DFT results

We ran BEEF-vdW on Ba2AgMg4Al3 [P-4m2] and found that its mean atomic volume is 27.7 A^3/atom.

We ran PBE+U on Ti$_{3}$FeAgO$_{8}$ [Cm, #8] and found that its mean atomic volume is 11.6 A^3/atom.

We ran PET-OMat-S (machine-learned potential) on NiVSi [Pnma, #62] ((010) in-plane biaxial strain of -1%) and found that its mean atomic volume is 12.1 A^3/atom.

When MoSr$_{3}$O$_{6}$ [P2$_{1}$/c, #14] is calculated with r2SCAN, the mean atomic volume is 14.8 A^3/atom.

We ran N12 on Mo$_{2}$Hf$_{3}$C$_{3}$N$_{2}$ [I4/mmm, #139] and found that its mean atomic volume is 10.9 A^3/atom.

When V$_{6}$HfP$_{4}$ [P-6m2, #187] is calculated with r2SCAN, the mean atomic volume is 13.4 A^3/atom.

We ran SevenNet-l3i5 (machine-learned potential) on Cu$_{6}$Ni [C2/m, #12] (-1.5% axial strain in the [010] direction) and found that its mean atomic volume is 11.6 A^3/atom.

When CdBaNaSb [F-43m, #216] is calculated with PBEsol, the mean atomic volume is 31.3 A^3/atom.

When BiPd$_{4}$InSb$_{2}$ [Cc, #9] is calculated with r2SCAN, the mean atomic volume is 20.9 A^3/atom.

Experiment gives unstrained V2Mg2O7 (P-1) a volume of 12.13 Å³/atom (diffraction). When triclinic V$_{2}$Mg$_{2}$O$_{7}$ ((001) in-plane biaxial strain of -1.5%) is calculated with HSE06, the mean atomic volume is 12.0 A^3/atom.

We ran PBEsol on FeW$_{2}$B$_{2}$ [P4/mbm, #127] and found that its mean atomic volume is 10.3 A^3/atom.

When Al$_{6}$Ag$_{2}$NiMo [Amm2, #38] (-3% axial strain in the [100] direction) is calculated with PBEsol, the mean atomic volume is 14.7 A^3/atom.

When CuTa [Pm-3m, #221] is calculated with PET-MAD-S 1.6 (machine-learned potential), the mean atomic volume is 14.9 A^3/atom.

When Al2Ga3As5 [Imm2] is calculated with PET-OMat-S+D3(BJ) (machine-learned potential), the mean atomic volume is 22.9 A^3/atom.

When Nb$_{2}$TaAs$_{3}$ [Immm, #71] (external pressure of 3 GPa) is calculated with r2SCAN, the mean atomic volume is 17.9 A^3/atom.

When SbBSe [R-3m, #166] ((0001) in-plane biaxial strain of +3%) is calculated with r²SCAN+rVV10, the mean atomic volume is 20.0 A^3/atom.

We ran PET-OMat-S (machine-learned potential) on Ni$_{5}$Fe$_{3}$ [R-3m, #166] and found that its mean atomic volume is 11.1 A^3/atom.

When TlZnCdBO3Cl2 [R3] (at 0.5 GPa) is calculated with PET-MAD-S 1.6 (machine-learned potential), the mean atomic volume is 22.3 A^3/atom.

We ran PBEsol on Ni$_{4}$GeSi [P4/mmm, #123] and found that its mean atomic volume is 12.6 A^3/atom.

We ran MACE-MPA-0 (machine-learned potential) on InCuMg$_{5}$ [P4/mmm, #123] and found that its mean atomic volume is 21.5 A^3/atom.

We ran rev-vdW-DF2 on Mo$_{3}$Se$_{4}$Te$_{2}$ [P3m1, #156] and found that its mean atomic volume is 22.9 A^3/atom.

When D03 AlFe$_{3}$ is calculated with LDA (remark: doubtful), the mean atomic volume is 10.6 A^3/atom.

When Zr$_{2}$TeSe [P2$_{1}$/m, #11] is calculated with PET-OMat-S (machine-learned potential), the mean atomic volume is 22.4 A^3/atom.

When AlPdLu [Pnma, #62] is calculated with HSE06, the mean atomic volume is 19.1 A^3/atom.

We ran PBEsol on AlGa$_{5}$YN$_{7}$ [R3m, #160] and found that its mean atomic volume is 9.9 A^3/atom.

When unstrained Zr2La2O7 (Fd-3m) is measured, the volume is 14.35 Å³/atom (diffraction). We ran r²SCAN+SOC on Zr$_{2}$La$_{2}$O$_{7}$ pyrochlore ((111) in-plane biaxial strain of +1.2%) and found that its mean atomic volume is 14.6 A^3/atom.

We ran HSE06 on RbLiGeF6 [P312] and found that its mean atomic volume is 15.8 A^3/atom.

When chalcopyrite SnZnSb$_{2}$ (+2.4% axial strain in the [110] direction) is calculated with HSE06, the mean atomic volume is 32.1 A^3/atom.

When GaAlS$_{2}$Te [Pmm2, #25] is calculated with PET-MAD-S 1.6 (machine-learned potential), the mean atomic volume is 25.8 A^3/atom.

We ran HSE06 on Na3Eu3Sb2Bi [P-62m] and found that its mean atomic volume is 31.4 A^3/atom.

Experiment gives unstrained CdAu3 (P4/mmm) a volume of 17.46 Å³/atom (diffraction). When CdAu$_{3}$ [I4/mmm, #139] (-2% axial strain in the [110] direction) is calculated with r2SCAN, the mean atomic volume is 18.0 A^3/atom.

When TlNa2Bi [Pmmn] is calculated with SG4, the mean atomic volume is 27.5 A^3/atom.